Ag3MgF6 in P2_1/c was studied in r²SCAN, where its bulk modulus B equals 73 GPa.

V3AsN in Cmcm was studied in GGA-PBEsol, where its bulk modulus B equals 216 GPa.

Within r2SCAN+rVV10, defect chalcopyrite cadmium aluminum sulfide is found to have a bulk modulus B of 46 GPa. Measurements on it find a bulk modulus of 44.6 GPa (powder, high-pressure X-ray diffraction).

Within r²SCAN, rock-salt LaSb in Fm-3m is found to have a bulk modulus B of 56 GPa. When it is measured, the bulk modulus is 71.5 GPa (powder, high-pressure X-ray diffraction).

Th2TlH4 in I4/mcm was studied in r2SCAN+rVV10, where its bulk modulus B equals 104 GPa.

Within r2SCAN+rVV10, Ta3S4 in P6_3/m is found to have a bulk modulus B of 107 GPa.

PbSc4Te3 in I4/mmm was studied in r²SCAN, where its bulk modulus B equals 65 GPa.

Ti2MoPb in P4/mmm was studied in r²SCAN, where its bulk modulus B equals 138 GPa.

Within r2SCAN+rVV10, In2BiTe in R-3m is found to have a bulk modulus B of 51 GPa.

Hf3Ta2B6 in Cmmm was studied in r²SCAN, where its bulk modulus B equals 250 GPa.

Sr3Ac2Ge4 in P2_1/c was studied in r²SCAN, where its bulk modulus B equals 43 GPa.

Ba2MgIn3 in Cm was studied in r2SCAN+rVV10, where its bulk modulus B equals 33 GPa.